FeCrCl4 in #8 / GGA-PBE / magnetic moment per atom: 1.3 μ_B/atom
MnSn3Te4 in Pm-3m / GGA-PBE (remark: not the ground state; doubtful) / mean density of states in a window of roughly ±0.2 eV centred on EF: 0.031 states/eV per atom / spin polarization near EF: 41.54 %
Ti3VC2N2 in R3m, -4.5% biaxial strain in the (0001) plane / GGA-PBE / computed energy gap: 0.0 eV
Ba2FeNbO6 in Amm2, spins alternating (100) planes / HSE06 / magnetic moment per atom: 0.0 μ_B/atom
zinc tin arsenide in #115 / GGA-PBEsol / Debye temperature from elastic wave velocities: 270.0 K [experiment: ZnSnAs2 (I-42d): Debye temperature = 266.4 K (calorimetric, extrapolated to 0 K, heat capacity)]
VTaO5 in #10 / GGA-PBEsol / a: 3.823 Å / b: 3.659 Å / lattice parameter c: 12.51 Å / ρ_calc: 5.931 g/cm^3 / mean nearest-neighbor separation: 1.825 Å / β angle of the conventional unit cell: 93.60 degrees
NbCuNa2O4 in #187 / GGA-PBE / formation energy per atom: -1.7 eV/atom
AgNbZrLi in #25, +2% biaxial strain in the (100) plane, other dimensions held / r²SCAN (remark: doubtful) / energy relative to the unstrained structure: 8.026 meV per atom
Li2SnTeO6 in R3 / HSE06 / computed smallest direct gap: 3.241 eV [experiment: Li2SnTeO6 (Pnn2): band gap = 4.0 eV]
HgCd5S2Se4 in #156, +1.6% biaxial strain in the (0001) plane / GGA-PBE / energy relative to the unstrained structure: 3.527 meV per atom / average in-plane stress (tensile positive): 1.228 GPa
Zn6S3Se2Te in #123 / SevenNet-l3i5 (machine-learned potential) (remark: without LO-TO splitting) / highest optical phonon frequency at Γ: 188 cm⁻¹
TiSiO4 in C2 / GGA-PBEsol / a: 5.593 Å / b: 9.686 Å / lattice parameter c: 9.082 Å / ρ_calc: 1.889 g/cm^3 / mean nearest-neighbor separation: 1.665 Å / β angle of the conventional unit cell: 90.00 degrees
NbTiGe2Si2 in #22 / vdW-DF / mean density of states in a window of roughly ±0.2 eV centred on EF: 0.345 states/eV per atom
ordered Cd0.5Zn0.5S0.5Se0.5 in #156, on the lattice of HgZnSSe / LDA / directionally averaged hole effective mass (harmonic mean): 0.247 mₑ
PdPtSe2S2, nanosheet, +0.5% uniaxial strain along a shortest lattice vector / PW91 (remark: doubtful) / IP: 5.8 eV
ZrHf2Se6 in #164, -1.2% biaxial strain in the (0001) plane / PBE+D3(BJ) / out-of-plane strain normal to (0001): 0.466 %